HfNb2Sn (P21/m), (010) surface, 3.6 Å film | HSE12s | vacuum work function: 3.55 eV
Ag2F8Rh (#12), (100) surface plane, 9.6-Å-thick slab | DFT (r2SCAN) (remark: doubtful) | vacuum work function: 7.43 eV
MoTi5 (#2), (110) surface plane, 5.3-Å-thick slab | DFT (r2SCAN) | vacuum work function: 3.78 eV
Ir7Rh3 (C2/m), (100) surface, 13.5 Å film | DFT (PBEsol) | vacuum work function: 4.96 eV
InMgPt (#216), (110) surface plane, 11.1-Å-thick slab | DFT (PBEsol) | vacuum work function: 4.09 eV
AgMgPdZr (#216), (110) surface plane, 13.9-Å-thick slab | r2SCAN+SOC | vacuum work function: 3.83 eV
Cr4VW3 (#123), (110) surface plane, 10.5-Å-thick slab | HSEsol | vacuum work function: 4.93 eV
Cu2Y3 (#65), (100) surface plane, 4.4-Å-thick slab | DFT (LDA) | vacuum work function: 3.25 eV
AlCuW (#151), (0001) surface plane, 10.6-Å-thick slab | BLYP | vacuum work function: 4.14 eV
Ca2IrZn6 (#164), (0001) surface plane, 11.9-Å-thick slab | DFT (r2SCAN) | vacuum work function: 4.03 eV
CaMn2NP, (100)-cut slab, slab thickness of about 7 Å, surface indexed in the ordered cell | DFT (r2SCAN) (remark: doubtful) | vacuum work function: 3.73 eV
Ag2Au2BiSn (#107), (100) surface plane, 4.1-Å-thick slab | hybrid DFT (HSE06) | vacuum work function: 3.63 eV
DyNi2P2 (#139), (100) surface plane, 3.8-Å-thick slab | DFT (PBEsol) | vacuum work function: 3.89 eV
Hf5NiRu4 (#123), (101) surface plane, 12.5-Å-thick slab | GAM | vacuum work function: 3.52 eV
AlMoNbTi (#99), (110) surface plane, 6.9-Å-thick slab | r2SCAN+D3(BJ)-ATM+SOC | vacuum work function: 4.63 eV
BaCaSr4 (#123), (110) surface plane, 13.3-Å-thick slab | BEEF-vdW (remark: doubtful: the cells may differ in a second way, such as a distortion that only some of them made, so their differences needn't come from the stated change) | vacuum work function: 2.78 eV
In5Pt (#11), (100) surface plane, 12.5-Å-thick slab | r2SCAN+SOC | vacuum work function: 4.21 eV
rock-salt tantalum(IV) carbide, (001) surface plane, 8.9-Å-thick slab | rev-vdW-DF2 | vacuum work function: 3.84 eV [experiment: work function = 4.3 eV ((001) face, experiment quoted from Aizawa)]
Ga6NZr10 (#162), (10-11) surface plane, 8.7-Å-thick slab | BEEF-vdW | vacuum work function: 3.65 eV
Pd2Zn2Zr (#127), (100) surface plane, 11.0-Å-thick slab | r2SCAN+SOC | vacuum work function: 4.47 eV
NiO4V (#12), (001) surface plane, 12.0-Å-thick slab | DFT (PBEsol) | vacuum work function: 6.26 eV
Ni4Ru (#87), (110) surface plane, 4.0-Å-thick slab | DFT (PBEsol) | vacuum work function: 4.68 eV
C3Hf2Nb (#139), (001) surface plane, 6.8-Å-thick slab | DFT (PBEsol) | vacuum work function: 3.58 eV
Ag3Al3Cu2 (#156), (11-20) surface plane, 4.3-Å-thick slab | DFT (LDA) | vacuum work function: 4.42 eV
ZrCu3 (P63/mmc), (0001) surface, 8.4 Å film | GAM | vacuum work function: 3.99 eV
Au4BaSr, (100)-cut slab, t_film ≈ 7 Å, surface ∥ parent {11-20}_hex, Cu replacing the outermost Au | DFT (r2SCAN) | vacuum work function: 2.92 eV
RhSn2, (101)-cut slab, ~11 Å thick, outermost Sn replaced by Ge | DFT (PBEsol) | vacuum work function: 4.54 eV
CrPd4 (#87), (001) surface plane, 7.7-Å-thick slab | hybrid DFT (HSE06) (remark: not the ground state) | vacuum work function: 4.75 eV
NpSe3 (P21/m), sheet, 1 layer | r2SCAN+D3(BJ) (remark: doubtful) | vacuum work function: 5.32 eV
TiZnZr4 (#65), (100) surface plane, 10.8-Å-thick slab | HISS | vacuum work function: 3.65 eV
U2Ir2In (P4/mbm), (100) surface, 11.4 Å film | rVV10 | vacuum work function: 3.51 eV
Sc2Co2Zn (Immm), (100) surface, 11.8 Å film | r2SCAN+rVV10 | vacuum work function: 3.90 eV